Computed values

| Formula | Space group | Case | Functional | Remark | Result | measured |
|---|---|---|---|---|---|---|
| Cd5STeSe3 | Cm | - | PET-MAD-S 1.6 (machine-learned potential) | - | energy of formation -0.6 eV/atom | - |
| In2Ga2B4As5P3 | P1 | - | MACE-MPA-0+D3(BJ) (machine-learned potential) | - | bulk modulus 83 GPa | - |
| cobalt distannide | I4/mcm | ruthenium at the cobalt position (Ru_Co), on 1 of 8 sublattice sites | r²SCAN+rVV10 | - | substitution energy -0.7 eV | - |
| PtGeTe | P213 | - | vdW-DF-cx | - | computed smallest direct gap 0.597 eV | - |
| Ta2WMoC4 | P3m1 | - | MACE-MPA-0 (machine-learned potential) | - | shear modulus (Hill average) 134.7 GPa; Young's modulus (Hill average) 360.2 GPa; elastic constant C11 579.8 GPa; elastic constant C12 251.9 GPa; elastic constant C13 243.3 GPa; elastic constant C33 690.2 GPa | - |
| Nb3Te5Se | Cm | - | HSE06+D3(BJ) | - | density of states within about 0.4 eV of the Fermi level 0.604 states/eV per atom; energy of mixing from NbSe2 and NbTe2 in the R3m structure 10.03 meV/atom | - |
| PdRhSe3 | R-3 | niobium at the rhodium position (Nb_Rh), on 1 of 6 sublattice sites | r2SCAN | - | substitution energy -0.8 eV | - |
| Hf2Co6B | P4/mmm | - | HSE06 | doubtful: the cells may be in different spin or electronic states, so their differences needn't come from the stated change | density of states within about 0.4 eV of the Fermi level 0.211 states/eV per atom; spin polarisation near the Fermi level -18.59 %; largest spin moment on one atom 1.442 μB | - |
| α-quartz silicon(IV) oxide | - | iron at the silicon position (Fe_Si), on 1 of 9 sublattice sites | HSE06 | doubtful | computed widest gap near the Fermi level 2.300 eV | undoped SiO2 (P3121): band gap = 8.6 eV (XPS valence edge plus core-level electron energy loss onset) |
| famatinite Cu3SbS4 | - | - | r2SCAN | - | density of states within about 0.4 eV of the Fermi level 0.235 states/eV per atom | - |
| Al5NP4 | I-4 | neutral Al vacancy (next to 1 N), 30-atom cell, from the pure elements | r2SCAN | - | defect formation energy 5.2 eV | - |
| Rb2MgMnF6 | Fm-3m | neutral magnesium vacancy (V_Mg), 40 atoms/cell | MS-PBEl | - | net spin moment of the cell 18 μB; largest spin moment on one atom 4.633 μB | - |